RbN3 [P4/mmm] / PBEsol / low-frequency dielectric constant 6
AgScS2 [P3m1] / PBEsol / low-frequency dielectric constant 18
Mg2GeO4 [P-3m1], fixed Mg2SiO4 cell / PBEsol / low-frequency dielectric constant 8
CsNaSeF6 [P312], +1% (0001) biaxial strain / PBEsol / low-frequency dielectric constant 8
Sn3AsO4F3 [R3] / r2SCAN / low-frequency dielectric constant 17
Ac2SeSBr2 [P-4m2], +1.5% biaxial strain in the (001) plane / r²SCAN+D3(BJ) / low-frequency dielectric constant 13
Ba2BiNbO6 [C2/m] / PBEsol (remark: doubtful: two programs disagree under PBEsol) / low-frequency dielectric constant 142
K2Li2ThO4 [C2/m], -1.5% biaxial strain in the (001) plane / r2SCAN / low-frequency dielectric constant 10
MgCdZnTeO6 [R3] / r²SCAN+D3(BJ)-ATM / low-frequency dielectric constant 12
Ag2LiRhH6 [Fm-3m] / r²SCAN+D3(BJ)-ATM / low-frequency dielectric constant 22
cubic perovskite SrSiO3 / SG4 / low-frequency dielectric constant 19 [experimental value: SrSiO3 (C2/c): static permittivity 7 (approximate value)]
Zn2AlBiO6 [R3], -3% (11-20) biaxial strain / PBEsol (remark: doubtful) / low-frequency dielectric constant 16
SrCa2O3 [P-3m1] / PBEsol / low-frequency dielectric constant 17
AgTaO3 [C2/m], +1.6% biaxial strain in the (010) plane, other dimensions held / r2SCAN / low-frequency dielectric constant 15 [experimental value: unstrained AgTaO3 (R3c): static permittivity 150 (powder, dielectric measurement at 1 MHz)]
TiSi3C4 [Pmm2], +1% (001) biaxial strain, out-of-plane dimension fixed / PBEsol / low-frequency dielectric constant 15
Ba2CdWO6 [I4/m] / PBEsol / low-frequency dielectric constant 29
Sr2GeO4 [I4/mmm] / PBEsol+D3(BJ)-ATM / low-frequency dielectric constant 16
In2TaNbO8 [P2], +0.75% biaxial strain in the (010) plane / PBEsol / low-frequency dielectric constant 20
AlIn3GeO8 [Cm], fixed AlGa3GeO8 cell / r2SCAN / low-frequency dielectric constant 12
2H-YCuO2 [P6_3/mmc], uniaxially strained by -1.6% along [0001] / PBEsol / low-frequency dielectric constant 11
Ag3PS4 [Pmn2_1], -0.5% (100) biaxial strain / PBEsol (remark: doubtful) / low-frequency dielectric constant 10
orthorhombic LaYO3, pressure: 9 GPa / PBEsol / low-frequency dielectric constant 35 [experimental value: LaYO3 (Pnma): static permittivity 29 (film, La2O3 and Y2O3 combined 1:1)]
ordered GaP0.8As0.2 [Imm2] / PBEsol / low-frequency dielectric constant 13
ZnWO4 [P2/c], uniaxially strained by -1.2% along [001] / r2SCAN / low-frequency dielectric constant 17 [experimental value: unstrained ZnWO4 (P2/c): static permittivity 15 (microwave permittivity)]
Al5N2P2As [Imm2] / PBEsol / low-frequency dielectric constant 13
KTl2TaSe4 [I-42m] / r2SCAN / low-frequency dielectric constant 16
K2HfTeO6 [Fm-3m], uniaxially strained by -1.2% along [001] / PBEsol / low-frequency dielectric constant 17
ordered Mg0.2Zn0.8S0.8Se0.2 [R3m], +2% (0001) biaxial strain / PBEsol / low-frequency dielectric constant 9
HfZr2S6 [C2/m] / PBEsol (remark: doubtful) / low-frequency dielectric constant 39
ordered Cs0.5Rb0.5CaSb [P4mm] / PBEsol / low-frequency dielectric constant 12
Zn4STe3 [Pmm2] / r2SCAN / low-frequency dielectric constant 10
YBiO2Se [I4mm] / r2SCAN / low-frequency dielectric constant 40